Computed values

crystal; space group; case; functional; remark; result; experiment
rhombohedral WRu(11-20) surface; R-3m; 5.5 Å film; PBE; doubtful: it includes the strain energy of another functional's geometry; surface energy 2.76 J/m2; -
trigonal CrPtTe4(10-10) surface; P-3m1; 3.4 Å film; PET-OMat-S (machine-learned potential); -; surface energy 0.34 J/m2; -
rhombohedral Al3InAsSb3; R3m; -; PET-OMat-S (machine-learned potential); -; "shear modulus (Hill average) 26.80 GPa; Young's modulus (Hill average) 68.00 GPa; highest zone-centre vibration of the computed cell 319.0 cm⁻¹; energy of mixing from In4AsSb3 and Al4AsSb3 in the P-43m structure 9.883 meV/atom; Poisson's ratio (Hill average) 0.269; Vickers hardness (empirical estimate) 4.047 GPa"; -
hexagonal Sn (tin); P63/mmc; -; MACE-MPA-0 (machine-learned potential); -; volume 35.6 Å³/atom; Sn (I41/amd): volume = 27.06 Å³/atom (298 K, diffraction)
InGaSe2; -; neutral Se vacancy (next to 3 In) in a sheet, under +2% of biaxial strain in its plane, 36-atom cell; PBEsol; -; ionization potential 5.50 eV; -
rhombohedral MnS (manganese(II) sulfide); R-3m; -; PBEsol+U; -; "calculated widest gap near the Fermi level 2.051 eV; calculated gap between filled and empty levels 2.051 eV"; -
orthorhombic ordered Ge0.25Si0.75; Cmcm; neutral Si interstitial (Si_i), 32-atom cell, Si-rich; LDA; doubtful: it includes the strain energy of another functional's geometry; formation energy 3.07 eV; -
hexagonal MgBC; P-6m2; -; PBEsol; -; "density of states within about 0.2 eV of the Fermi level 0.167 states/eV per atom; mean Fermi velocity 11.38 10⁵ m/s"; -
Ti3CN2; P-3m1; -; vdW-DF-cx; doubtful: it includes the strain energy of another functional's geometry; formation energy -1.67 eV/atom; -
CuAu-I-type GaSb0.5As0.5; -; substitutional Te impurity at the As site (Te_As), 1 in 8; PBEsol+D3(BJ); -; calculated gap between filled and empty levels 0.000 eV; -
Mg2AgCuSb2; R3m; neutral Li interstitial, 24-atom cell, from the pure elements; PET-OMat-S (machine-learned potential); -; formation energy -0.07 eV; -
Pd2AuSn2; P3m1; (11-20) surface, 4.4 Å film; WC; -; work function 4.56 eV; -
rhombohedral ordered In0.4Al0.6Sb(11-20) surface; R3m; 6.7 Å film; PBEsol; -; electron affinity 4.76 eV; -
monoclinic InGaAl2P3As; Pm; -; HSE06@PBE; -; calculated band gap 1.89 eV; -
YSc4N5; R-3m; Si substituting for N (site 1 of 3), 1 in 15; HSE03; doubtful; "net spin moment of the cell 0.000 μB; largest spin moment on one atom 0.000 μB"; -
rhombohedral InGa2AlO6; R3; -; PW91; -; electron effective mass 0.23 m_e; -
C11b FeAl2(100) surface; -; 4.5 Å film; r2SCAN+rVV10; doubtful; work function 4.14 eV; -
orthorhombic NbW2ReS8; Pmm2; neutral vacant S site (Va_S) (site 4 of 4), 24-atom cell; GFN1-xTB (tight binding); doubtful: it relaxed to a cell whose proportions differ from the given one's by over 8%; calculated gap between filled and empty levels 0.127 eV; -
MgSnGe4O6; Pmm2; -; r2SCAN; -; calculated band gap 0.64 eV; -
tetragonal CaAg; P4/mmm; -; PBE; doubtful: the cell and its end members may not have kept one structure; energy of mixing from Ca and Ag in the Fm-3m structure -320.4 meV/atom; -
monoclinic ordered Ge0.5Si2.5N4; Pm; substitutional Se impurity at the N site (Se_N) (site 7 of 8), 1 in 16; r2SCAN; doubtful; substitution energy 6.51 eV; -
Nb2CP; P63/mmc; (11-20) surface, 4.9 Å film; PBEsol; -; work function 4.22 eV; -
W7Mo; P-4m2; neutral W-on-Mo antisite, 32-atom cell; LDA; -; density of states within about 0.4 eV of the Fermi level 0.470 states/eV per atom; -
trigonal EuMg2Bi2; P-3m1; -; PBEsol; -; magnetic moment 1.40 μB/atom; saturation moment per atom = 1.36 μB (trigonal CaAl2Si2-type, single crystal, 2 K, SQUID magnetometry)
rock-salt indium nitride(110) surface; -; 8.2 Å film; HSE06; -; work function 4.61 eV; -
Mn3AlC; Pm-3m; B substituting for C, 25% B; PBEsol; -; "lattice constant a 3.778 Å; mean distance from the doped site to its 6 nearest neighbours 1.926 Å; change in volume per atom 1.590 %"; -
LiCo2; P63/mmc; neutral Li-on-Co antisite (site 1 of 2), 36-atom cell, Li-rich; AM05; doubtful: it includes the strain energy of another functional's geometry; formation energy 0.85 eV; -
orthorhombic ordered InAs0.5Sb0.5(100) surface; Pmn21; 6.8 Å film; HSEsol; -; calculated band gap 0.88 eV; InAs0.5Sb0.5 (alloy, zinc blende, F-43m): band gap = 0.11 eV (film, 5 K, magneto-infrared transmission)
HfNbAl6; C2/m; (010) surface, 7.8 Å film; PET-MAD-S 1.6 (machine-learned potential); -; surface energy 1.98 J/m2; -
cubic CdO (cadmium oxide); Fm-3m; (001) surface plane, 4.7 Å film; PBEsol; -; "mean distance to the nearest neighbour 2.337 Å; distance between the film's outermost nuclei 2.369 Å; shortest distance between two atoms 2.337 Å"; -
Ge2SiC; Cm; neutral Ge vacancy (next to 4 Ge), 32-atom cell; optB86b-vdW; -; density of states within about 0.4 eV of the Fermi level 0.094 states/eV per atom; -
TiPt3; -; film with its surfaces parallel to the (111) planes, about 9 Å thick, with Ni for the outermost Pt; vdW-DF-cx; -; work function 4.42 eV; -